First-principles data

* scandium antimonide Sc₃Sb₂ (R-3m): r2SCAN meta-GGA lowest optical phonon at the zone centre (negative if imaginary) 49.84 cm⁻¹
* Ba2BiTaO6 (R-3), -2% biaxial strain in the (10-10) plane: HSE06 hybrid DFT (remark: doubtful: the cells may differ in a second way, such as a distortion that only some of them made, so their differences needn't come from the stated change) theoretical smallest direct gap 3.328 eV; vs measured: Ba2BiTaO6 (R-3): band gap = 3.2 eV (film, 40 nm, optical absorption)
* titanium niobium antimonide TiNb₂Sb (Ama2): GGA-PBEsol (remark: without LO-TO splitting) highest zone-center phonon frequency 247 cm-1
* lead sulfide PbS (P2₁/m), at 3 GPa: DFT-LDA volume 25.0 Å³/atom; vs measured: PbS (Fm-3m) at ambient pressure: volume = 25.91 Å³/atom (150 K, diffraction)
* Al₆GaP₄As₃ (R3m), (11-20) in-plane biaxial strain of +1%: GGA-PBEsol lowest optical phonon at the zone centre (negative if imaginary) 43.92 cm⁻¹, mean electronic relative permittivity 9.217, long-wavelength refractive index (mean over directions) 3.036
* In4NAs2P (P3m1): DFT-LDA formation energy -0.05 eV/atom
* davemaoite (CaSiO₃) (Pm-3m), (110) in-plane biaxial strain of +4.5%: r2SCAN+D3(BJ) lowest optical phonon at the zone centre (negative if imaginary) 147.4 cm⁻¹, mean electronic relative permittivity 3.600, long-wavelength refractive index (mean over directions) 1.897; vs measured: unstrained CaSiO3 (wollastonite, P-1): refractive index = 1.627 (at 589 nm, mean over optical directions)
* silver tin gallium fluoride AgSnGaF₆ (P3), (0001) in-plane biaxial strain of -3%: PBEsol+D3(BJ) (remark: doubtful: this method may have relaxed the cell to another structure than the given one) volume 12.2 Å³/atom